{"compound": "Sr₂GeO₄", "space_group": "I4/mmm", "system": "under biaxial strain of +2% in the (001) plane", "method": "r2SCAN meta-GGA", "strain normal to the (001) plane [%]": -1.307}
{"compound": "Ga4As3Bi", "space_group": "P-43m", "method": "HSE06 hybrid DFT", "calculated band gap [eV]": 0.28}
{"compound": "LiYCu4", "space_group": "F-43m", "method": "r2SCAN meta-GGA", "density of states within about 0.2 eV of the Fermi level [states/eV per atom]": 0.621}
{"compound": "VNbCN", "space_group": "I41md", "method": "DFT (PBEsol)", "calculated band gap [eV]": 0.00}
{"compound": "Pt₆ScY₂Ca₃", "space_group": "C2", "method": "DFT (PBEsol)", "longitudinal speed of sound in a polycrystal [km/s]": 3.641, "transverse speed of sound in a polycrystal [km/s]": 1.797, "elastic Debye temperature [K]": 217.3}
{"compound": "PtPd", "space_group": "C2/m", "method": "DFT (PBEsol)", "volume [Å³/atom]": 14.8}
{"compound": "Mg2Rh2P", "space_group": "P4/mbm", "method": "TM", "energy of formation [eV/atom]": -0.55}
{"compound": "IrY₂Si", "space_group": "Amm2", "system": "under uniaxial strain of +2% in the [001] direction, other dimensions fixed", "method": "HSE06 hybrid DFT", "lowest optical phonon at the zone centre (negative if imaginary) [cm⁻¹]": 89.90}
{"compound": "Ga₆InP₇", "space_group": "Imm2", "method": "DFT (PBEsol)", "calculated smallest direct gap [eV]": 1.387}
{"compound": "Hf2Ge2SeS", "space_group": "P4mm", "method": "DFT-LDA", "lowest optical phonon at the zone centre (negative if imaginary) [cm⁻¹]": 91.52}
{"compound": "hexagonal WC", "space_group": "P-6m2", "system": "+2.25% shear strain between [0001] and [11-20]", "method": "DFT (PBEsol)", "remark": "without LO-TO splitting", "top optical phonon [cm-1]": 641}
{"compound": "SnGaAl₃As₂Se", "space_group": "Cm", "method": "DFT (PBEsol)", "hole mass (harmonic mean over directions) [m_e]": 0.445, "shear modulus (Hill average) [GPa]": 30.92, "Young's modulus (Hill average) [GPa]": 78.90, "highest zone-centre vibration of the computed cell [cm⁻¹]": 351.1, "energy of mixing from Ga4SnAs2Se and Al4SnAs2Se in the I-42m structure [meV/atom]": -0.195, "Poisson's ratio (Hill average)": 0.276}
{"compound": "anti-CdI2-type Ti₂O", "system": "+3% [11-20]/[1-100] shear strain", "method": "DFT (PBEsol)", "density of states within about 0.2 eV of the Fermi level [states/eV per atom]": 0.362, "mean Fermi velocity [10⁵ m/s]": 3.644, "energy relative to the unstrained cell [meV/atom]": 4.346, "shear stress [GPa]": 3.917}
{"compound": "ZnSe", "system": "under biaxial strain of -2% in the (110) plane", "expt.": "unstrained ZnSe (sphalerite, F-43m): thermal conductivity = 19 W/(m K)", "method": "PET-MAD-S 1.6 (machine-learned potential)", "mean lattice thermal conductivity at 300 K [W/(m K)]": 24.34, "mean lattice thermal conductivity at 300 K with a single isotope of each element [W/(m K)]": 25.87}
{"compound": "GaCsTe₂", "space_group": "C2", "method": "HSE06 hybrid DFT", "calculated band gap [eV]": 2.40}
{"compound": "Al₅As₂Sb₃", "space_group": "Imm2", "method": "PET-OMat-S (machine-learned potential)", "lowest optical phonon at the zone centre (negative if imaginary) [cm⁻¹]": 55.18}
{"compound": "Sc₂GeSb₂Te₇", "space_group": "P-3m1", "system": "under biaxial strain of +1% in the (0001) plane", "method": "rVV10", "remark": "without LO-TO splitting", "top optical phonon [cm-1]": 216}
{"compound": "MoP₂", "space_group": "Cmc2₁", "method": "HSE12s", "remark": "without LO-TO splitting", "top optical phonon [cm-1]": 568}
{"compound": "CuBSSe", "space_group": "Cc", "method": "DFT (PBEsol)", "energy of formation [eV/atom]": -0.27}
{"compound": "löllingite (FeAs₂)", "system": "under an applied pressure of 8 GPa", "expt.": "FeAs2 (Pnnm) at ambient pressure: Debye temperature = 510 K (single crystal, calorimetric, specific heat)", "method": "r2SCAN meta-GGA", "elastic Debye temperature [K]": 572.0}
{"compound": "Cd₂HgTe₃", "space_group": "Pmn2₁", "system": "same cell size and shape as PbCd₂Te₃", "method": "HSE06 hybrid DFT", "calculated band gap [eV]": 1.51}
{"compound": "Al₂Ga₃Lu", "space_group": "P-3m1", "method": "MACE-MPA-0 (machine-learned potential)", "remark": "without LO-TO splitting", "top optical phonon [cm-1]": 229}
{"compound": "trigonal Se", "space_group": "P3₁21", "system": "under biaxial strain of +1.5% in the (0001) plane", "method": "r²SCAN+rVV10", "energy relative to the unstrained cell [meV/atom]": 0.508, "mean in-plane stress, positive in tension [GPa]": 0.297}
{"compound": "Al₃GaN₄", "space_group": "P-43m", "method": "r2SCAN meta-GGA", "volume [Å³/atom]": 10.7}